Calculated properties

- AlInGa4P4As2 [Cm], biaxially strained by +1% in the (100) plane: PBE calculated energy gap 1.1 eV
- KI (potassium iodide) [Fm-3m]: GW (G₀W₀@LDA) calculated energy gap 6.0 eV [measured: band gap = 6.0 eV (rocksalt)]
- LiNb2O5 [Pnma]: PBEsol (remark: doubtful: a missing or small moment may come from starting with too little spin, or none) calculated energy gap 0.0 eV
- Pt2PdCoSi4 [Pm]: revTPSS calculated energy gap 0.0 eV
- Sr2OCl2 [Cmmm], on the lattice of Sr2OBr2: r2SCAN calculated energy gap 3.9 eV
- Zr2CN [P4/mmm], biaxially strained by -2.4% in the (001) plane: PBEsol calculated energy gap 0.0 eV
- Si3C5 [P-43m]: GW (G₀W₀@PBE) calculated energy gap 2.1 eV
- ordered Y3Sc0.5Ga0.5N4 [C2/m], uniaxial [001] strain of -0.5%: PBEsol calculated energy gap 0.3 eV
- SnSSe [C2/m], uniaxial [010] strain of +1%: GW (G₀W₀@PBE) calculated energy gap 1.2 eV [measured: SnSSe (alloy, P-3m1): band gap = 1.59 eV (nanostructure, diffuse reflectance)]
- Ba3Sn2 [P43212]: PBE+D3 calculated energy gap 0.5 eV
- HfWO4 [P4/mmm], uniaxial [001] strain of -0.75%: WC calculated energy gap 0.0 eV
- Pb2FeI6 [Fm-3m]: PBE calculated energy gap 0.0 eV
- GeSb2Se4, nanosheet, -1% in-plane uniaxial strain perpendicular to the shortest lattice vector: LDA (remark: doubtful: the gap is so narrow that the bands may be crossed or inverted) calculated energy gap 0.1 eV
- ordered In0.25Ga0.75Se0.5S0.5 [P3m1], biaxially strained by -2.25% in the (0001) plane: PBE0 calculated energy gap 2.8 eV
- HfTiC [R3m], +1% biaxial strain in the (10-10) plane: PBE calculated energy gap 0.0 eV
- In4Se3S [P3m1], +1.5% biaxial strain in the (0001) plane: HSE06@PBE calculated energy gap 0.8 eV